Task: estimate the HSE06+D3 result for H (space group P63/mmc, hexagonal) (remark: doubtful: two programs disagree under rVV10).
Answer: a-axis lattice constant 3.142 Å and c-axis length 5.002 Å

Task: estimate the DFT (r2SCAN) result for Ga2In3As4Sb (space group R3m, rhombohedral) (+2% biaxial strain in the (0001) plane).
Answer: a-axis lattice constant 4.345 Å, c-axis length 51.92 Å, calculated density 5.312 g/cm^3, average nearest-neighbour interatomic distance 2.575 Å, minimum first-shell distance around As 2.455 Å and longest As bond length in the first coordination shell 2.656 Å

Q: What does DFT (r2SCAN) give for CdSb-type ZnAs (-1.6% uniaxial strain along [010])?
A: The a-axis lattice constant is 5.706 Å, the unit cell dimension b is 7.125 Å, the c-axis length is 7.585 Å, the calculated density is 6.044 g/cm^3, the average nearest-neighbour interatomic distance is 2.438 Å and the minimum first-shell distance around As is 2.424 Å.
Experiment gives ZnAs (Pbca) a = 5.679, b = 7.277, c = 7.559 Å (powder, X-ray diffraction, on the paper's own axes).

Q: What does DFT (r2SCAN) give for GaInNSb (space group Pmn21, orthorhombic)?
A: The a-axis lattice constant is 3.878 Å, the unit cell dimension b is 6.822 Å, the c-axis length is 6.414 Å, the calculated density is 6.269 g/cm^3 and the average nearest-neighbour interatomic distance is 2.179 Å.